Computed values

When thiospinel NiCo2S4 is calculated with MACE-MPA-0 (machine-learned potential), the cell volume per atom is 14.6 Å3/atom.
We ran LDA on hexagonal HfSiC2 (P63mc) (remark: doubtful: it includes the strain energy of another functional's geometry) and found that its formation enthalpy is 0.00 eV atom⁻¹.
In experiments on YPO4 (I41/amd), the optical gap is 8.55 eV (powder, 7 K, exciton peak in VUV luminescence excitation spectrum). When xenotime YPO4 (I41/amd) is calculated with r²SCAN, the theoretical minimum vertical band gap is 6.635 eV.
We ran GGA-PBEsol on PtPdAu2 (P2/m) (remark: doubtful: the average over energy may be far from the value at the Fermi level itself, and can even change the other way) and found that its density of electronic states g(E) within roughly 0.4 eV on either side of the Fermi level is 0.647 states/eV per atom.
We ran PBE+D3(BJ) on tetragonal Au2BrF (I41md) and found that its crystallographic density D_x is 9.233 g/cm^3, its mean nearest-neighbour (NN) spacing is 2.191 Å, its lattice constant a is 6.678 Å, its cell length c is 7.950 Å and its average F-site bond length (2 nearest neighbors) is 2.115 Å.
We ran PBE0@PBE on trigonal Cd3S2Se (P3m1) (under biaxial strain of +0.75% in the (0001) plane) and found that its theoretical band-gap energy is 2.20 eV.
When monoclinic MnCu5 (P2/m) (+2.25% [001] uniaxial strain) is calculated with GGA-PBEsol, the density of electronic states g(E) within roughly 0.2 eV on either side of the Fermi level is 0.462 states/eV per atom, the spin polarization near the Fermi level is -31.75 % and the largest single-site spin moment (m_max) is 3.339 μB.
We ran r²SCAN on CuAu-I ordered InGaAs2 (P-4m2) and found that its cell volume per atom is 25.6 Å3/atom.
When rhombohedral BiSb (R3m) is calculated with PBE+D3, the cell volume per atom is 33.1 Å3/atom.
We ran GGA-PBEsol on monoclinic In2GeSiO7 (Cm) and found that its cell volume per atom is 12.5 Å3/atom.
When monoclinic ZrTiC2 (C2/m) is calculated with PET-OMAD-S (machine-learned potential), the cell volume per atom is 11.4 Å3/atom.
We ran PET-OMAD-S (machine-learned potential) on trigonal CaLa2Hf (P-3m1) (remark: without LO-TO splitting) and found that its ω_max(Γ) is 123 1/cm.